Crystal & Symmetry & System & experimental value & Theory & Remark & Result \\
\hline
NaK$_{2}$I$_{3}$ & Immm & - & - & r2SCAN & - & electron effective mass 0.33 electron masses \\
LaPtBN & P4/nmm & (100) surface, 7.6 Å film & - & PBEsol & - & density of states within about 0.2 eV of the Fermi level 0.491 states/eV per atom \\
Au$_{3}$Y$_{2}$Ge & Pmm2 & - & - & r2SCAN & - & volume 21.2 Å³ per atom \\
NiZrSi & P4/nmm & aluminum atom occupying a nickel lattice site, 1 in 8 & - & MACE-MPA-0 (machine-learned potential) & - & substitution energy 0.46 eV \\
W$_{4}$TaS$_{8}$Se$_{2}$ & Cm & 2D slab, 1 layer & - & rVV10 & - & work function 5.68 eV \\
MnO₄W & #63 & neutral interstitial hydrogen, supercell size: 36 atoms & - & RS-DDH & not the ground state & computed widest gap near the Fermi level 3.022 eV; computed gap between filled and empty levels 3.022 eV; net spin moment of the cell 29 μB; largest spin moment on one atom 4.414 μB \\
Fe2O3 & R-3c & (10-11) surface, 5.8 Å film & - & PBEsol & - & mean distance to the nearest neighbour 1.811 Å; distance between the film's outermost nuclei 5.407 Å; shortest distance between two atoms 1.763 Å \\
Y$_{2}$OS$_{2}$ & P2$_{1}$/c & - & - & DD-RSH-CAM & - & computed widest gap near the Fermi level 4.150 eV; computed gap between filled and empty levels 4.150 eV \\
Y2C & P-3m1 & - & Y2C (R-3m): volume = 22.71 Å³/atom (diffraction) & r2SCAN & - & volume 23.3 Å³ per atom \\
In$_{7}$Au$_{2}$Sr$_{3}$ & C2/m & - & - & BEEF-vdW & - & density of states within about 0.4 eV of the Fermi level 0.444 states/eV per atom \\
ZrSi$_{3}$S$_{8}$ & P$\bar{3}$m1 & - & - & LDA & - & shear modulus (Hill average) 27.54 GPa; Young's modulus (Hill average) 68.96 GPa; elastic constant C11 161.9 GPa; elastic constant C12 54.33 GPa; elastic constant C13 15.25 GPa; elastic constant C33 38.14 GPa \\
In$_{2}$Te$_{3}$ & - & 2D slab & - & HSE12 & doubtful & electron affinity 3.78 eV \\